formula; symmetry; method; remark; ΔHf [eV atom⁻¹]; observed
PdAuIn; Imma, No. 74; SCAN+rVV10; doubtful: it includes the strain energy of another functional's geometry; -0.34; -
Ga2PAs; P-3m1; r²SCAN; -; 0.00; -
MgZrPdCd; F-43m; GGA-PBEsol; -; -0.41; -
AlSbSe₄; C2/m, No. 12; HSE06; doubtful: it includes the strain energy of another functional's geometry; -0.38; -
Hf2Ti2SSe7; P3m1; vdW-DF3-opt2; doubtful: it includes the strain energy of another functional's geometry; -1.29; -
TiNbW₂Al₁₂; Pmmm, No. 47; GGA-PBEsol; -; -0.28; -
Pt₃Ni₃Zn₂; Pmmm, No. 47; SevenNet-0 (machine-learned potential); -; -0.27; -
Ti₆Al₂C; Fm3̄m, No. 225; r²SCAN; doubtful: it includes the strain energy of another functional's geometry; -0.47; -
PbSi₆C₃Ge₄; R3m, No. 160; PET-MAD-S 1.6 (machine-learned potential); -; 0.40; -
TaPt₆Pb; Amm2, No. 38; r²SCAN; -; -0.41; -
SiSe₂; P3̄m1, No. 164; r2SCAN+D3(BJ); -; -0.39; SiSe2 (Ibam): formation enthalpy = -180 kJ/mol (298 K, thermochemical tables)
NiPdSi₂; Pmc2₁, No. 26; LDA; doubtful: it includes the strain energy of another functional's geometry; -0.59; -
Sr2Mg2ZnHg3Si4; Cm; HSE06; -; -0.19; -
BaPbMnO4; I4mm; HSE06; -; -1.80; -
PtPd₂Te₃Se₃; R3, No. 146; LAK; doubtful: it includes the strain energy of another functional's geometry; -0.24; -
ordered Ge₀.₈Sn₀.₂Se₀.₄Te₀.₆; R3m, No. 160; BEEF-vdW; doubtful: it includes the strain energy of another functional's geometry; -0.16; -